Computed values

[PET-MAD-S 1.6 (machine-learned potential)] MnP-type tungsten monophosphide: mean atomic volume = 14.5 Å³/atom; vs experiment: volume 14.39 Å³/atom (diffraction)
[PBE+D3(BJ)] ordered InSe0.5S0.5 [No. 187]: mean atomic volume = 27.7 Å³/atom
[PBE] rutile-type silicon dioxide: mean atomic volume = 8.0 Å³/atom; vs experiment: volume 7.77 Å³/atom (300 K, diffraction)
[PBEsol] RuTaSi [No. 46], +2% biaxial strain parallel to (001): mean atomic volume = 14.7 Å³/atom
[r²SCAN] NbTa5C2N4 [No. 8], -1.5% uniaxial strain parallel to [001]: mean atomic volume = 11.6 Å³/atom
[GFN1-xTB (tight binding)] 2H graphite (carbon): mean atomic volume = 8.6 Å³/atom; vs experiment: volume 8.82 Å³/atom (diffraction)
[PBE+U] VLi2P2O8 [No. 9]: mean atomic volume = 12.8 Å³/atom
[PET-OMAD-S (machine-learned potential)] L12 Au3Pd [Pm-3m]: mean atomic volume = 16.3 Å³/atom
[r²SCAN] WMoZrHf3N6 [No. 146], +1.2% biaxial strain parallel to (0001): mean atomic volume = 11.5 Å³/atom
[PBE] In2PSb [R3m]: mean atomic volume = 31.3 Å³/atom
[PBE] PbZn5S6 [P3m1]: mean atomic volume = 22.3 Å³/atom
[PBEsol] Sn2Cu2Ag3Pd [No. 6], -0.5% biaxial strain parallel to (100): mean atomic volume = 16.3 Å³/atom
[SevenNet-0 (machine-learned potential)] Zr2SrBaO6 [No. 38], +0.5% biaxial strain parallel to (001): mean atomic volume = 15.2 Å³/atom
[PET-MAD-S 1.6 (machine-learned potential)] WTiO5 [No. 6], -2.4% uniaxial strain parallel to [001]: mean atomic volume = 11.8 Å³/atom
[PBEsol] Ti2TaAl3 [P4/mmm]: mean atomic volume = 16.0 Å³/atom
[PBEsol] sigma-Ta2Al [P42/mnm]: mean atomic volume = 16.7 Å³/atom